First-principles data

r2SCAN gives a (11-20)-oriented NiAs-type NiSb surface (d_slab = 5.9 Å) an E_surf of 1.1 J/m^2.
PBE predicts that a (010)-oriented orthorhombic Zn2SiO4 surface in Pbam (d_slab = 4.7 Å) has an ionization potential (IP) of 5.2 eV.
HSE06@PBE gives a sheet of MoSeTe in P-3m1 (1 layer) a theoretical E_g (direct) of 1.960 eV.
PBEsol gives a (0001)-oriented hexagonal LuAl3 surface in P63/mmc (d_slab = 6.9 Å) a vacuum work function of 3.9 eV.
PBE predicts that a Nb atom occupying a Ta lattice site (Nb_Ta) in C15 TaCo2 in Fd-3m (1 in every 8 substituted) has a cell parameter a of 6.721 Å, a ⟨d_NN⟩ (dopant site, 16-fold coordination) of 2.819 Å and a per-atom volume change ΔV/V_0 of 0.012 %.
MACE-MPA-0 (machine-learned potential) predicts that a (001)-oriented FeB-type YNi surface (d_slab = 13.5 Å) has an E_surf of 1.2 J/m^2.
PBEsol gives the (0001) surface of hcp Cu in P63/mmc (4.2 Å film) an average nearest-neighbor distance ⟨d_NN⟩ of 2.491 Å, a slab thickness d between the centres of the outermost atoms of 2.024 Å and a separation of the closest pair of atoms of 2.491 Å.
HSE06@PBE gives monoclinic InGaAl2P4 in Pm a theoretical largest eigenvalue gap in the neighborhood of the Fermi level of 2.052 eV and a theoretical energy gap between occupied and unoccupied states of 2.052 eV.
SevenNet-l3i5 (machine-learned potential) predicts that rhombohedral InGaScAlO6 in R3 has a VRH shear modulus G of 82.18 GPa, an isotropic Young's modulus in the Voigt–Reuss–Hill (VRH) scheme of 214.6 GPa, a C11 of 321.9 GPa, a C12 of 152.0 GPa, a C13 of 113.6 GPa and a C33 of 266.6 GPa.
PBE predicts that a (11-20)-oriented trigonal AgCuBr2 surface in P3m1 (d_slab = 8.3 Å) has a theoretical E_g (direct) of 1.300 eV.
PBE gives an I atom occupying a Se lattice site (I_Se) (6-fold site) in a sheet of Bi2Sb2As2Se2Te7 (1 in every 4 substituted) a cell parameter a of 4.276 Å, a b lattice parameter of 11.33 Å, a distance between the outermost atomic planes of 7.505 Å, a ⟨d_NN⟩ (dopant site, 6-fold coordination) of 3.325 Å and a per-atom area change ΔA/A_0 of 2.791 %.
HSEsol gives a (100)-oriented tetragonal HgCd2SeTe2 surface in I-4m2 (d_slab = 9.2 Å) a theoretical E_gap of 1.5 eV.
PBE gives an Ag atom occupying a Cu lattice site (Ag_Cu) in tetragonal TiCuAl4 in I-4m2 (1 in every 4 substituted) a cell parameter a of 3.946 Å, a unit cell dimension c of 23.82 Å, a ⟨d_NN⟩ (dopant site, 12-fold coordination) of 2.827 Å and a per-atom volume change ΔV/V_0 of 1.867 %.
Experimentally, BN (hexagonal (layered), P63/mmc) has a smallest direct gap of 6.42 eV (film, 300 K, photocurrent excitation spectroscopy). PBEsol gives a freestanding sheet of hexagonal BN in P-6m2 (1-layer) a theoretical E_g (direct) of 4.625 eV.
In experiments on LiI (Fm-3m), the electron affinity is 1.4 eV. PBE predicts that a (110)-oriented rock-salt LiI surface (d_slab = 10.6 Å) has an electron affinity χ of 2.2 eV.
PBEsol predicts that a (0001) film of Al2O3 (about 9 Å thick, with V for the outermost Al) (remark: doubtful) has a maximum local spin moment of 1.701 Bohr magnetons.
PBEsol gives a (11-20)-oriented rhombohedral MgZnO2 surface in R-3m (d_slab = 6.0 Å) an electron affinity χ of 3.8 eV.
PBE predicts that a (11-20)-oriented trigonal Ca2NH surface in P-3m1 (d_slab = 5.3 Å) has an E_surf of 1.0 J/m^2.
rev-vdW-DF2 predicts that a vanadium atom occupying a Mo lattice site in orthorhombic TaNbMo2Al12 in Pmmm (1 in every 4 substituted) (remark: doubtful: it includes the strain energy of another functional's geometry) has a substitution energy E_sub of -0.3 eV.
MACE-MPA-0 (machine-learned potential) predicts that CoAgAs4 in R-3m has a formation energy from the elements of 0.1 eV/atom.
LDA gives tetragonal Cs2TiBrCl5 in I4mm an orientationally averaged effective hole mass (harmonic average) of 0.993 m_0.
Experiment gives GaSb (P63mc) a band gap of 0.84 eV (nanostructure, monochromated valence EELS onset). HSE06@PBE gives a (11-20)-oriented wurtzite GaSb surface (d_slab = 8.6 Å) a theoretical E_g (direct) of 1.809 eV.
PBE gives a (11-20)-oriented rhombohedral CoCu surface in R-3m (d_slab = 8.6 Å) a total magnetic moment per atom of 0.8 μB/atom.
PBEsol predicts that a neutral Cu-on-Te antisite in CuAlTe2 in P-3m1 (36-atom cell) has an average DOS within approximately ±0.4 eV of the Fermi level of 0.249 states/eV per atom.